DFT results

| Compound | Space group | System | Functional | Remark | Result | experiment |
|---|---|---|---|---|---|---|
| Ga<sub>2</sub>TeSe | R3m, rhombohedral | (0001) biaxial strain, ε = -3.6% | r²SCAN+D3(BJ) | - | atomic volume 26 A^3/atom | - |
| cadmium zinc oxide (Cd<sub>2</sub>Zn<sub>3</sub>O<sub>5</sub>) | R3m, rhombohedral | - | SevenNet-l3i5 (machine-learned potential) | - | atomic volume 14 A^3/atom | - |
| NiAs-type ScTe | P6<sub>3</sub>/mmc, hexagonal | - | LDA | - | density of states N(E) averaged over approximately E<sub>F</sub> ± 0.2 eV 0.791 states/eV per atom; avg. Fermi velocity v<sub>F</sub> 3.141 10⁵ m/s | - |
| rubidium indium sulfide (RbInS<sub>2</sub>) | I-42d, tetragonal | under 4.5 GPa pressure | PBEsol | - | atomic volume 25 A^3/atom | RbInS2 (C2/c) at ambient pressure: volume = 29.33 Å³/atom (diffraction) |
| RuPt2Ni | P4/mmm | -3.6% uniaxial strain along [110], other dimensions held | PET-OMAD-S (machine-learned potential) | - | frequency of the lowest Γ-point optical mode (negative values denote imaginary frequencies) 113.3 cm^-1 | - |
| barium strontium titanium oxide (BaSrTi<sub>2</sub>O<sub>6</sub>) | R3m, rhombohedral | (0001) biaxial strain, ε = -2.4% | PBE | - | a-axis length 5.528 angstrom; length of lattice vector c 14.10 angstrom; crystallographic density D<sub>x</sub> 5.561 g/cm3; avg. NN distance r<sub>NN</sub> 2.057 angstrom; shortest Ti–neighbor distance in the first coordination shell 1.886 angstrom; longest Ti–X distance (X = first-shell neighbor) 1.888 angstrom | - |
| GeSn<sub>5</sub>N<sub>8</sub> | R-3m, rhombohedral | - | PET-MAD-S 1.6 (machine-learned potential) | without LO-TO splitting | highest phonon wavenumber at q = 0 (without LO–TO splitting) 774 cm^-1 | - |
| In<sub>5</sub>P<sub>4</sub>Sb | I-4m2, tetragonal | +2% [100] uniaxial strain | PBEsol | - | atomic volume 27 A^3/atom | - |
| Ba<sub>4</sub>TeSe<sub>3</sub> | Pm-3m, cubic | - | LAK | - | incompressibility 37 GPa | - |
| AlBNP | P-6m2, hexagonal | (0001) biaxial strain, ε = -1.6% | PET-OMat-S+D3(BJ) (machine-learned potential) | - | atomic volume 14 A^3/atom | - |
| Sn4S7Se | R3m | +2.4% biaxial strain in the (0001) plane | MACE-MPA-0+D3(BJ) (machine-learned potential) | - | atomic volume 24 A^3/atom | - |
| magnesium zinc gallium nitride (Mg<sub>3</sub>Zn<sub>3</sub>Ga<sub>4</sub>N<sub>8</sub>) | C2, monoclinic | - | PET-OMat-S (machine-learned potential) | - | atomic volume 12 A^3/atom | - |
| B2 ScRu | Pm-3m, cubic | -3% [110] uniaxial strain | PBE | - | frequency of the lowest Γ-point optical mode (negative values denote imaginary frequencies) 200.7 cm^-1 | - |
| Ga<sub>4</sub>SnSiO<sub>10</sub> | Amm2, orthorhombic | - | r2SCAN | - | atomic volume 11 A^3/atom | - |
| PbCdTe2 | P3m1 | - | PBEsol | - | effective mass of electrons 0.30 mₑ | - |
| Ge3Si | R-3m | +2% biaxial strain in the (0001) plane | Tersoff (force field) | - | strain energy E<sub>s</sub> 10.15 meV per atom; direction-averaged in-plane stress σ<sub>ip</sub> (positive for tension) 3.590 GPa | - |
| ZrReS<sub>2</sub>Te<sub>2</sub> | P-6m2, hexagonal | - | r²SCAN+D3(BJ) | - | calculated energy gap 0.0 eV | - |
| cubic ReO3 | Pm-3m | +1.5% biaxial strain in the (110) plane, other dimensions held | WC | - | avg. Fermi velocity v<sub>F</sub> 8.482 10⁵ m/s; strain energy E<sub>s</sub> 10.68 meV per atom; direction-averaged in-plane stress σ<sub>ip</sub> (positive for tension) 8.219 GPa | - |
| CuCo<sub>7</sub> intermetallic | P4/mmm, tetragonal | - | MACE-MPA-0 (machine-learned potential) | - | atomic volume 11 A^3/atom | - |
| BeVN2 | P63/mmc | - | MACE-MPA-0 (machine-learned potential) | - | frequency of the lowest Γ-point optical mode (negative values denote imaginary frequencies) -125.7 cm^-1 | - |
| tungsten titanium silicide (WTiSi<sub>2</sub>) | Pmc2<sub>1</sub>, orthorhombic | -1.5% [010] uniaxial strain | r2SCAN | - | longest W–X distance (X = first-shell neighbor) 2.599 angstrom; mean ε<sub>trans</sub> 0.454 % | - |
| Au<sub>2</sub>ZnSiS<sub>4</sub> | I-42m, tetragonal | under 4 GPa pressure | LDA | - | calculated energy gap 0.4 eV | - |
| strontium hafnium zirconium oxide (Sr<sub>3</sub>HfZr<sub>2</sub>O<sub>9</sub>) | P4/mmm, tetragonal | -1% [001] uniaxial strain | PBEsol | - | strain energy E<sub>s</sub> 1.568 meV per atom; tension-positive uniaxial stress -3.443 GPa | - |
| indium gallium telluride (InGaTe<sub>2</sub>) | R3m, rhombohedral | - | PBEsol+D3 | - | heat of formation -0.3 eV/atom | - |